crystal; space group; system; experiment; theory; remark; result
trigonal Na₂TiF₆; P-31m; -; -; DFT-r2SCAN; -; magnetic moment per atom 0.00 μ_B/atom
orthorhombic K₂Pt₂Sn; Immm; -; -; DFT-PBE; -; computed electronic band gap 0.00 eV
tetragonal Mn₂Sb; -; -; ordered moment = 3.87 μB (single crystal, for Mn, single-crystal neutron diffraction extrapolated to 0 K), saturation magnetisation = 0.29 T (tetragonal Fe2As type, 298 K); DFT-r2SCAN; the magnetic order is undecided; "maximum atomic magnetic moment μ_max 4.24 μB; spontaneous magnetization 0.18 T; magnitude of the spin polarization at the Fermi level 52 %; FM stabilisation energy against the most favourable competing order -70 meV per magnetic atom"
Pt3Sb; Pm-3m; -; -; DFT-r2SCAN; -; "ρ 17.59 g/cm³; cohesive energy E_c 4.98 eV per atom; electronic DOS g(E_F) 1.13 per eV per atom"
BaPt; Fm-3m; -; -; DFT-PBE; -; computed electronic band gap 0.31 eV
10^19.9 cm⁻³ Na-doped SnSe from growth at 520 °C and anion share 1; -; -; -; our DFT code (r2SCAN); -; "log10 of the hole concentration in cm⁻³ 20.14; acceptor level above the valence band maximum 0.00104 eV; thermodynamic supersaturation -0.161 eV"
orthorhombic ScNiSn; Pnma; -; -; DFT-r2SCAN; -; ΔE_f -0.65 eV per atom
B2 MgHg; -; (211) face; -; DFT-r2SCAN; -; surface energy per unit area 0.66 J/m^2
cubic K₂SiCl₆; Fm-3m; -; -; r2SCAN+rVV10; -; "self-trapping energy E_ST of a hole 0.59 eV; hole polaron level above the VBM 2.15 eV"
hexagonal K₂PtPb; P6₃/mmc; -; -; r2SCAN+rVV10; -; magnetic moment per atom 0.00 μ_B/atom
rhombohedral Sr₃Ca₃(BO₃)₄; R32; -; -; DFT-r2SCAN; -; magnetic moment per atom 0.00 μ_B/atom
orthorhombic LaNiAl₂; Cmcm; (010) face; -; DFT-r2SCAN; -; "E_a(NH₃(g) dissociative adsorption, r2SCAN) 0.00 eV; dissociation barrier of adsorbed NH₃ (r2SCAN) 0.67 eV; TS energy for NH₃ bond scission calculated with the r2SCAN meta-GGA -0.17 eV; E_ad (intact NH₃, r2SCAN) -0.84 eV; r2SCAN dissociative adsorption energy of NH₃ (adjacent fragments) -2.09 eV"
tetragonal Li₂BaI₄; I422; (100) face; -; r2SCAN+rVV10; -; surface energy per unit area 0.20 J/m^2
MoSe2, doped with 10^19.3 cm⁻³ Nb, grown at 800 °C with anion share 0.75; -; -; -; VASP (PBEsol); -; "log10 of the hole concentration in cm⁻³ 18.85; thermodynamic supersaturation -0.826 eV"
ullmannite-type PdSbTe; -; -; -; DFT-r2SCAN; -; "ρ 8.18 g/cm³; cohesive energy E_c 3.35 eV per atom; electronic DOS g(E_F) 0.444 per eV per atom"
cubic Li₂PtGa; F-43m; (111) face; -; DFT-PBE; -; surface energy per unit area 0.75 J/m^2
NaMgSbO4; Pc; -; -; DFT-r2SCAN; -; magnetic moment per atom 0.00 μ_B/atom
LuSiCN; R-3m; -; -; DFT-r2SCAN; -; cell volume per atom 12.2 A^3/atom
tetragonal Pt₆Pb₂P; I4/mmm; -; -; DFT-PBE; -; cell volume per atom 18.4 A^3/atom
ErVO4; I41/a; -; -; DFT-r2SCAN; 4f moments left out; magnetic moment per atom 0.00 μ_B/atom
Mg-doped Al₃₄Ga₂N₃₆; -; -; -; VASP (PBE+U); -; "trap energy E_T − E_V 0.7174 eV; log10 of the hole-capture rate coefficient -4.64 cm³/s; energy of the luminescence band 4.13 eV"
10^20.2 cm⁻³ Ta-doped WS₂ from growth at 1100 °C and anion share 0; -; -; -; VASP (PBEsol with hybrid band edges); -; "log10 of the hole concentration in cm⁻³ 19.10; thermodynamic supersaturation -0.444 eV"
orthorhombic InAlSiSe₄; I222; (110) face; -; DFT-r2SCAN; -; "semilocal ionization energy 5.46 eV; semilocal EA 2.82 eV"
monoclinic Ac₈(AsO₃)₇(AsO₄); Pm; -; -; GW (G0W0@r2SCAN); -; computed electronic band gap 5.13 eV
trigonal KNa₃Th₂P₄; P-3m1; -; -; r2SCAN+rVV10; -; ΔE_f -0.99 eV per atom
tetragonal LaCoGe; P4/nmm; (001) face; -; RPBE; -; "DFT (RPBE) adsorption energy for H* 0.06 eV; DFT (RPBE) adsorption energy for N* 0.12 eV; difference in energy of adsorption (H minus N) at the GGA-RPBE level -0.06 eV"
Si: silicon with 1 Pt and 1 H added, structure 7ee4c1; -; -; -; our DFT code (PBEsol); -; energy change from the start -0.04 eV
In2Re3Se6; C2/c; interstitial H; -; the study of a defect (r2SCAN, against HSE06's band edges); -; "ΔE_f of the defect at midgap under optimal growth conditions for its formation 1.31 eV; E_f(H_i⁺, E_F = E_VBM) 0.66 eV"
10^15.87 cm⁻³ N-doped ZnSe from growth at 900 °C and anion share 0.45; -; -; -; VASP (PBEsol); -; "log10 of the hole concentration in cm⁻³ 16.14; acceptor level above the valence band maximum 0.0820 eV; log10 of the compensating charge density in e/cm³ 12.33; thermodynamic supersaturation -0.316 eV"
CsSbO3; R-3; -; -; HSE06+D3; -; ΔE_f -1.64 eV per atom
monoclinic ThRuGe₂; P2₁/m; -; -; DFT-r2SCAN; -; cell volume per atom 20.0 A^3/atom
cubic Au₂ZrGa; Fm-3m; (111) face; -; DFT-r2SCAN; -; surface energy per unit area 0.98 J/m^2